When Ag₃Cd₂AsO₆ (C2/m) is calculated with HSE, the a-axis lattice constant is 5.619 angstrom, the unit-cell parameter b is 9.788 angstrom, the cell length c is 6.487 angstrom, the density is 7.041 g/cm^3, the mean NN distance is 1.985 angstrom and the interaxial angle β in the conventional cell is 108.0 deg.
We ran r²SCAN on TiZr₂C₂ (Immm) (+3% biaxial strain in the (001) plane, other dimensions held) and found that its calculated energy band gap is 0.00 eV.
When CsBiH (C2/m) is calculated with r²SCAN (remark: doubtful: the gap is so narrow that the bands may be inverted), the hole eff. mass (directional harmonic avg.) is 0.404 m₀.
We ran HSE on caesium uranate (I4/mmm) (+1.5% biaxial strain in the (001) plane) and found that its calculated smallest direct gap is 3.788 eV.
We ran PBE0 on wurtzite indium monoarsenide (+1% uniaxial strain along [0001]) and found that its calculated energy band gap is 1.03 eV. As measured, InAs (wurtzite, P63mc) has a band gap of 0.44 eV (nanostructure, 300 K, polarized photocurrent spectroscopy).
We ran GGA-PBEsol on Cr₃S₄ (R-3) and found that its average volume per atom is 15.5 Å3/atom. When Cr3S4 (C2/m) is measured, the volume is 15.71 Å³/atom (diffraction).
When ordered Hf₀.₅Zr₀.₅Fe₂ (F-43m) (+1% uniaxial strain along [001]) is calculated with GAM, the density of states within about 0.2 eV of the Fermi energy is 0.552 states/eV per atom, the degree of spin polarisation around E_F is -0.11 % and the maximum site-projected spin moment is 2.215 μB.
When BaPbHf₂O₆ (Pmm2) is calculated with SevenNet-l3i5 (machine-learned potential), the bulk modulus B is 143 GPa.
We ran HSE on Li4Sr4Bi3Sb (I4mm) (+1.5% uniaxial strain along [100], other dimensions held) (remark: doubtful) and found that its electron band mass is 0.51 m₀.
We ran rSCAN on triberyllium dinitride (P6₃/mmc) (+3% biaxial strain in the (0001) plane, other dimensions held) and found that its hole eff. mass (directional harmonic avg.) is 0.751 m₀, its energy relative to the unstrained structure is 21.51 meV atom⁻¹ and its average in-plane stress (σ_xx + σ_yy)/2 (tensile > 0) is 16.29 GPa.
When Mn₂SiSe₄ (I-42m) is calculated with MVS, the maximum site-projected spin moment is 4.277 μB.
We ran HSE on LaPdGaSi (Cmcm) and found that its bulk modulus B is 98 GPa.